We ran r2SCAN+D3(BJ) on VPt$_{3}$Se$_{5}$Te$_{3}$ (P3m1) and found that its density of states within about 0.4 eV of the Fermi level is 0.341 states/eV per atom, its spin polarisation near the Fermi level is 49.94 % and its largest spin moment on one atom is 1.915 μB.
When Ta$_{2}$N (tantalum heminitride) (P$\bar{3}$1m) is calculated with AM05, the density of states within about 0.4 eV of the Fermi level is 0.371 states/eV per atom.
When the (100) surface of Mg2CdSe2Te (Cmc21) (6.5 Å film) is calculated with HSEsol, the electron affinity is 3.16 eV.
We ran HISS on the CaGa$_{2}$Sn (100) surface (Pnma) (film thickness 10.7 Å) (remark: doubtful) and found that its work function is 3.78 eV.
When a Cu-on-Mg substitution (CuMg) in MgZrPtPd (F$\bar{4}$3m) (site fraction 1/8) is calculated with OFR2 (remark: doubtful: it includes the strain energy of another functional's geometry), the substitution energy is 0.93 eV.
We ran DFT-r2SCAN on a neutral vacant F site (VF) in YGaF$_{6}$ (Fm$\bar{3}$m) (32-atom supercell, elemental reference states) and found that its formation energy is 6.23 eV.
When perovskite cupric selenite (Pnma) is calculated with DFT-r2SCAN, the lattice constant a is 6.047 Å, the lattice constant b is 7.255 Å and the lattice constant c is 5.341 Å. Measurements on it find a = 5.964, b = 7.32, c = 5.279 Å (295 K, powder XRD, on the paper's own axes).
When Sr$_{3}$Al$_{2}$P$_{4}$ (C2/c) is calculated with DFT-r2SCAN, the lattice constant a is 13.20 Å, the lattice constant b is 10.18 Å, the lattice constant c is 6.681 Å and the β of the conventional cell is 91.21 °.